DFT (PBE) predicts that spinel zinc aluminum selenide has an average volume per atom of 21.8 Å³/atom. When ZnAl2Se4 (I-4) is measured, the volume is 23.58 Å³/atom (diffraction).
DFT (PBE) predicts that orthorhombic Ba₃Ti₂SnO₉ (Cmmm) has a directional harmonic mean hole mass ⟨1/m_h*⟩⁻¹ of 1.214 m_0.
DFT (PBEsol) predicts that tetragonal Pb₂SnTiO₆ (P4mm) has a calculated density of 8.627 g/cm³, an average nearest-neighbor distance ⟨d_NN⟩ of 2.079 Å, a lattice parameter along the a axis of 3.992 Å, a unit-cell edge length c of 8.176 Å and an average of the 5 shortest interatomic distances from the Sn site of 2.023 Å.
CHGNet 0.3.0+D3(BJ) (machine-learned potential) predicts that trigonal ordered In₀.₅Al₀.₅N (P3m1) (+1.5% uniaxial strain along [0001]) has an E_strained − E_unstrained of 1.482 meV/atom and an axial stress under uniaxial loading (tensile positive) of 2.470 GPa.
PET-MAD-S 1.6 (machine-learned potential) gives cubic Li₂AuSn (F4̄3m) a formation enthalpy of -0.55 eV atom⁻¹.
PET-OMat-S (machine-learned potential) predicts that rhombohedral TaV₃N₄ (R3̄m) has an average volume per atom of 9.3 Å³/atom.
DFT-LDA gives rhombohedral Zn₂InSc₃O₈ (R3̄m) a formation enthalpy of -2.98 eV atom⁻¹.
MACE-MPA-0 (machine-learned potential) predicts that trigonal HfTi₂C₃ (P3̄m1) has a bulk modulus B_0 of 253 GPa.
r2SCAN meta-GGA predicts that tetragonal tungsten triselenide (P4̄2₁m) (remark: doubtful: it includes the strain energy of another functional's geometry) has a formation enthalpy of -0.07 eV atom⁻¹.
PET-OMat-S (machine-learned potential) gives orthorhombic BaBiO₂Cl (Cmcm) (-1% biaxial strain in the (001) plane) (remark: without LO-TO splitting) a highest optical phonon frequency at Γ of 545 1/cm.
DFT-LDA predicts that ScGa2N3 (P3m1) has an average volume per atom of 12.1 Å³/atom.
DFT (PBE) gives tetragonal TiCo (P4/nmm) a magnetic moment per atom of 0.60 μ_B/atom.
SevenNet-0 (machine-learned potential) gives a nanosheet of platinum diselenide (+1% biaxial strain in its plane) a frequency of the lowest Γ-point optical mode (negative values denote imaginary frequencies) of 113.2 1/cm.
r2SCAN meta-GGA gives CdZrO3 (Pm-3m) a DOS within ~0.2 eV of E_F of 0.179 states/eV per atom.
WC gives rhombohedral Li₄Fe₃NiO₈ (R3̄m) a calculated energy band gap of 0.00 eV.
DFT (PBEsol) predicts that cubic V₄C₃N (Pm3̄m) has a DOS within ~0.2 eV of E_F of 0.580 states/eV per atom, a Hill shear modulus of 218.6 GPa, a VRH Young's modulus of 538.2 GPa, an elastic stiffness constant C11 of 692.8 GPa, an elastic stiffness constant C12 of 153.8 GPa and an elastic stiffness constant C44 of 190.0 GPa.